DFT results

| compound | space group | case | functional | remark | result | experimental value |
|---|---|---|---|---|---|---|
| HfIrRh2 | P4/mmm | - | LDA | - | average Fermi velocity 4.402 10⁵ m/s | - |
| Ga2Se2S3 | C2/m | - | r²SCAN+D3(BJ) | - | mean nearest-neighbour distance of Se 2.330 Å; mean nearest-neighbour distance of S 2.399 Å | - |
| Ba2BiTaO6 | R-3 | at 10 GPa | revTPSS | - | theoretical electronic band gap 2.3 eV | Ba2BiTaO6 (R-3): band gap = 3.2 eV (film, 40 nm, optical absorption) |
| AlCoF6 | R-3 | - | MACE-MPA-0 (machine-learned potential) | - | softest optical mode frequency at q = 0 (negative if unstable) 78.65 1/cm | - |
| SrZn2AlSi | Imm2 | - | r2SCAN | - | electron-phonon coupling parameter 0.295; electron mean free path (EMFP) at 300 K 14.98 nm | - |
| 1T-TiS2 | P-3m1 | -2% uniaxial strain along [11-20] | r²SCAN+D3(BJ) | - | average volume per atom 19 A^3/atom | unstrained TiS2 (P-3m1): volume = 19.14 Å³/atom (diffraction) |
| L1₁-ordered PtCu | - | - | PBEsol | - | resistivity–mean free path product in the basal plane 6.712 10⁻¹⁶ Ω m²; c-axis resistivity–mean free path product 14.78 10⁻¹⁶ Ω m² | - |
| ZnHfO3 | R3c | +1.5% uniaxial strain along [1-100] | r2SCAN | doubtful: two programs disagree under PBEsol | ε(0) 29 | - |
| InGaAlP3 | P3m1 | - | MS2 | - | reciprocal of the direction-averaged inverse hole effective mass 0.287 m_e | - |
| CO2 (carbon dioxide) | I-4m2 | - | MN12-SX | - | theoretical electronic band gap 10.7 eV | - |
| NaIrSe2 | P-3m1 | - | rSCAN | - | average electron effective mass 0.32 m_e | - |
| K2HgBrCl3 | Cm | - | PBEsol | - | one-third of the trace of the high-frequency dielectric tensor 3.290; static refractive index n(0) averaged over directions 1.814 | - |